band alignment in G0W0 (on r2SCAN's bands) gives the (100) surface of cubic BaSnO3 (space group Pm-3m) (remark: from the mean of two faces 2.0 eV apart) a G₀W₀ ionisation potential (IP) of 6.28 eV and an EA (G0W0) of 3.16 eV. Measurements on BaSnO3 (Pm-3m) find an ionisation energy of 7.01 eV and an electron affinity of 3.91 eV.

HSE gives MgZn2P2 (space group #164) a theoretical Eg^dir of 2.20 eV.

r2SCAN+rVV10 gives the (10-10) surface of CaLaGe (space group P63/mmc) a γ_surf of 0.88 J m⁻².

r²SCAN gives the (100) surface of Ca3AuN (space group Pm-3m) an E_ads(O) from r2SCAN of -3.04 eV.

r²SCAN predicts that Li4TiS4 (space group #121) has a theoretical bandgap of 2.78 eV.

an optimally tuned hybrid (PBE-based) predicts that CaGeO3 wollastonite (space group #2) has a SR exact-exchange weight from optimal tuning of 31.8 % and a spread of the Wannier function used for tuning of 1.02 Å².

r²SCAN gives CsCl-type GdZn(110) surface (remark: on (110), C next to Gd, H to Gd and Zn) a CH4 dissociation barrier relative to the adsorbed molecule at the r2SCAN level of 1.03 eV, a ΔE‡_diss from CH4(g) (r²SCAN) of 0.886 eV and an ETS for CH4 dissociation in r2SCAN of 0.89 eV.

r²SCAN predicts that a neutral missing hafnium atom in rock salt HfN (space group #225) has a change in net spin moment caused by a single vacancy of 0.00 Bohr magnetons.

r²SCAN gives AcCdIn2 (space group #62) an average vacancy-set energy of 1.26 eV.

r²SCAN gives the (101) surface of AgCd2AlTe4 (space group I-42m) a γ_surf of 0.33 J m⁻².

r2SCAN+rVV10 predicts that Rb3Sc2Cl9 (space group #167) has a heat of formation of -2.49 eV/atom.

r²SCAN predicts that Tb2HfAl9 (space group #123) has a net transport spin polarization along the majority-spin direction of 0.00 %, a lowest intraband plasma frequency over all polarization directions of 4.85 eV, a plasma frequency maximized over polarization directions of 5.21 eV, a resistivity scaling figure of merit ρ0 × λ of 19.0 10⁻¹⁶ Ω m², a ρ × λ (best axis) of 17.5 10⁻¹⁶ Ω m² and a ρλ along the worst axis of 22.8 10⁻¹⁶ Ω m².

r2SCAN+U+rVV10 gives Fe10OF19 (space group #38) a K0 of 117 GPa.

r2SCAN+rVV10 predicts that In4SnS8(01-12) surface (space group #160) has a γ_surf of 0.36 J m⁻².

r2SCAN+rVV10 gives defect chalcopyrite HgAl2Te4(101) surface a γ_surf of 0.46 J m⁻².

r²SCAN gives ZnAl2(01-12) surface (space group #164) a γ_surf of 0.90 J m⁻².

r2SCAN+U predicts that FeAs3O6 (space group Cmc21) has a volume per atom of 15.8 Å³/atom.

r²SCAN gives Mg2CuZn (space group #225) a shear modulus of 35 GPa and a Young's modulus E of 90 GPa.

r2SCAN+rVV10 predicts that CaNd2Te4 (space group I-42d) has a K0 of 50 GPa.

r²SCAN gives MgRh2Sb (space group #225) a site magnetic moment (max.) of 0.39 Bohr magnetons, a μ0M of 0.15 T, a magnitude of the spin polarization at the Fermi level of 2 % and an E(lowest non-FM order) − E(FM) of 12 meV per magnetic atom.

r2SCAN+U, with faces that a learned potential relaxed and DFT didn't predicts that SrCu2O2 (space group #141) has an energy of formation of a 5 nm nanocrystal based on surface slabs optimised with an ML potential instead of DFT of -1.492 eV/atom.

r²SCAN predicts that Cu4CdGe2S7 (space group Cc) has a K0 of 77 GPa.

HSE06+D3 predicts that CuCdGaS3 (space group #8) has a total magnetic moment per atom of 0.00 μB per atom.

r2SCAN+rVV10 predicts that β-KBiSe2 has a total magnetic moment per atom of 0.00 μB per atom.

HSE predicts that Mg2In2S5 (space group P-3m1) has a theoretical Eg^dir of 2.20 eV, a theoretical SOC-corrected band gap of 2.17 eV, a crystallographic density Dx of 3.44 g/cm3 and a formation energy ΔEcp relative to the most competing phases of 22 meV/atom.

RPBE predicts that PuAgIn(10-11) surface (space group #187) has a N adsorption energy (RPBE) of -0.49 eV.

HSE predicts that ordered K0.5Na2.5P (space group #71) has a theoretical bandgap of 0.49 eV.

HSE gives enargite-type Cu3PS4 a theoretical Eg^dir of 2.35 eV.

r2SCAN+rVV10 gives rock salt CdSe (ISPIN = 1) a volume per atom of 22.6 Å³/atom. Experimentally, CdSe (P63mc) has a volume of 28.05 Å³/atom (diffraction).

r2SCAN+rVV10 predicts that BaTi5O11(010) surface (space group #14) has a γ_surf of 1.31 J m⁻².

r2SCAN+rVV10 predicts that Na2CuP (space group #63) has a heat of formation of -0.45 eV/atom.

PBEsol+U+V (U and V by linear response) gives SrFe2O(PO4)2 (space group #62) (element: Fe) a DFT+U+V bandgap Eg (PBEsol functional) of 2.95 eV.